Calculated properties

strontium tin sulfide (Sr<sub>2</sub>SnS<sub>4</sub>) in Ama2, -2.4% biaxial strain in the (010) plane
functional: DFT (PBEsol)
volume: 26 Å³ per atom
experiment: unstrained Sr2SnS4 (Ama2): volume 26.61 Å³/atom (diffraction)

magnesium antimonide (MgSb<sub>2</sub>) in Amm2
functional: PET-OMat-S (machine-learned potential)
energy relative to the P21/m structure: 50.84 meV/atom

LaRe<sub>2</sub>SiC in Cmcm
functional: PW91
remark: doubtful: it includes the strain energy of another functional's geometry
formation energy: -0.4 eV per atom

ordered Sn<sub>0.5</sub>Ge<sub>0.5</sub> in P6<sub>3</sub>mc
functional: DFT (PBEsol)
elastic constant C33: 116.9 GPa
elastic constant C44: 25.82 GPa
Poisson's ratio (Hill average): 0.250
Vickers hardness (empirical estimate): 4.818 GPa
longitudinal speed of sound in a polycrystal: 4.144 km/s
transverse speed of sound in a polycrystal: 2.394 km/s

ordered CdS<sub>0.5</sub>Se<sub>0.25</sub>Te<sub>0.25</sub> in P3m1
functional: DFT (PBE)
bulk modulus: 45 GPa

zirconium tungsten selenide (ZrWSe<sub>8</sub>) in P422
functional: PET-OMat-S (machine-learned potential)
lowest optical phonon at the zone centre (negative if imaginary): 95.33 cm⁻¹

intermetallic TiCoIrAl in Pmmm, +1% biaxial strain in the (010) plane
functional: DFT (PBE)
lattice constant a: 3.332 Å
lattice constant b: 3.998 Å
lattice constant c: 4.117 Å
density: 9.869 g/cm³
mean distance to the nearest neighbour: 2.602 Å
shortest distance from Al to its first shell of neighbours: 2.602 Å

rubidium bismuth oxide (RbBiO<sub>2</sub>) in C2/c
functional: MACE-MPA-0 (machine-learned potential)
volume: 23 Å³ per atom

ordered Zr<sub>0.5</sub>Ti<sub>0.5</sub>N in R-3m, +3% biaxial strain in the (0001) plane
functional: PET-OMAD-S (machine-learned potential)
energy relative to the unstrained cell: 22.40 meV/atom
mean in-plane stress, positive in tension: 11.13 GPa

ordered Ta<sub>0.5</sub>Nb<sub>0.5</sub>N in Imm2
functional: DFT (PBE)
volume: 11 Å³ per atom

HfMoCO in P3m1, on the lattice of HfMoCN
functional: DFT (LDA)
computed band gap: 0.0 eV

ordered Sr<sub>2</sub>Hg<sub>0.5</sub>Cd<sub>0.5</sub>Ge in R-3m
functional: PET-MAD-S 1.6 (machine-learned potential)
lowest optical phonon at the zone centre (negative if imaginary): 38.00 cm⁻¹

tin nitride (Sn<sub>3</sub>N<sub>4</sub>) in P31c
functional: PET-OMat-S (machine-learned potential)
lowest optical phonon at the zone centre (negative if imaginary): 58.89 cm⁻¹

Zr<sub>3</sub>SiO<sub>8</sub> in P2/m
functional: PET-OMat-S+D3(BJ) (machine-learned potential)
volume: 12 Å³ per atom

Cd<sub>6</sub>S<sub>2</sub>Se<sub>3</sub>Te in P31m, +2.4% uniaxial strain along [0001]
functional: DFT (PBEsol)
energy relative to the unstrained cell: 2.838 meV/atom
uniaxial stress, positive in tension: 1.491 GPa

ordered LiAl<sub>0.25</sub>Ga<sub>0.75</sub>O<sub>2</sub> in P1, +1.2% biaxial strain in the (001) plane
functional: DFT (PBEsol)
volume: 11 Å³ per atom